First-principles data

Within PBEsol, Mo4W3 [No. 139] (remark: doubtful) is found to have a density of states within about 0.2 eV of the Fermi level of 0.510 states/eV per atom.

Sn6AuPd [No. 148] was studied in r2SCAN, where its density of states within about 0.2 eV of the Fermi level equals 0.406 states/eV per atom.

Within LDA, SnPd4Pt3 [No. 12] is found to have a density of states within about 0.2 eV of the Fermi level of 1.088 states/eV per atom.

Within r2SCAN, InB4N2As3 [R3m] is found to have a density of states within about 0.2 eV of the Fermi level of 0.106 states/eV per atom.

Within PBEsol+SOC, Ni3Fe [No. 139] is found to have a density of states within about 0.2 eV of the Fermi level of 0.996 states/eV per atom, a largest spin moment on one atom of 2.741 μB and a largest orbital moment on one atom, in size of 0.057 μB. In experiments on Ni3Fe (Pm-3m), the ordered moment is 2.75 μB (for Fe, neutron diffraction).

Within r2SCAN, Ni2MoCrTi4 [No. 123] is found to have a density of states within about 0.2 eV of the Fermi level of 0.878 states/eV per atom, a shear modulus (Hill average) of 56.81 GPa, a Young's modulus (Hill average) of 153.6 GPa, an elastic constant C11 of 255.2 GPa, an elastic constant C12 of 158.8 GPa and an elastic constant C13 of 109.2 GPa.

Within HSE06, Ta2Au2C [R-3m] is found to have a density of states within about 0.2 eV of the Fermi level of 0.312 states/eV per atom, a shear modulus (Hill average) of 61.29 GPa, a Young's modulus (Hill average) of 166.9 GPa, an elastic constant C11 of 269.3 GPa, an elastic constant C12 of 162.7 GPa and an elastic constant C13 of 161.3 GPa.

Al4Cu5 [No. 139] was studied in rSCAN, where its density of states within about 0.2 eV of the Fermi level equals 0.302 states/eV per atom.

Within LDA, ordered PtPdGe0.5Si1.5 [No. 6] is found to have a density of states within about 0.2 eV of the Fermi level of 0.265 states/eV per atom.

NiCoFe2 [No. 123] (on the lattice of Fe2NiPt) was studied in SCAN+rVV10, where its density of states within about 0.2 eV of the Fermi level equals 0.940 states/eV per atom, its mean Fermi velocity equals 3.660 10⁵ m/s, its spin polarisation near the Fermi level equals -71.52 % and its largest spin moment on one atom equals 2.952 μB.

GaNiPtRh [No. 216] was studied in LDA, where its density of states within about 0.2 eV of the Fermi level equals 1.207 states/eV per atom, its mean Fermi velocity equals 1.915 10⁵ m/s, its spin polarisation near the Fermi level equals -47.58 %, its largest spin moment on one atom equals 0.474 μB, its magnetocrystalline anisotropy (positive for an easy axis) equals 0.000 meV/atom and its magnetocrystalline anisotropy per volume (positive for an easy axis) equals 0.000 MJ/m³.

Within rSCAN, Au2Ag5 [No. 12] (+2% biaxial strain in the (100) plane) is found to have a density of states within about 0.2 eV of the Fermi level of 0.260 states/eV per atom.

Within WC, Cu3SbS4 [No. 215] is found to have a density of states within about 0.2 eV of the Fermi level of 0.233 states/eV per atom.

Al2In6O [No. 225] (on the lattice of Y6Al2O) was studied in HSE06, where its density of states within about 0.2 eV of the Fermi level equals 0.399 states/eV per atom.

Within r²SCAN+rVV10, tungsten oxytrichloride [No. 12] (remark: doubtful: the average over energy may be far from the value at the Fermi level itself, and can even change the other way) is found to have a density of states within about 0.2 eV of the Fermi level of 0.914 states/eV per atom.

anti-CdCl2-type diyttrium carbide (+1.5% biaxial strain in the (10-10) plane, other dimensions held) was studied in BEEF-vdW, where its density of states within about 0.2 eV of the Fermi level equals 0.907 states/eV per atom, its mean Fermi velocity equals 2.100 10⁵ m/s, its energy relative to the unstrained cell equals 4.525 meV/atom and its mean in-plane stress, positive in tension equals 2.046 GPa.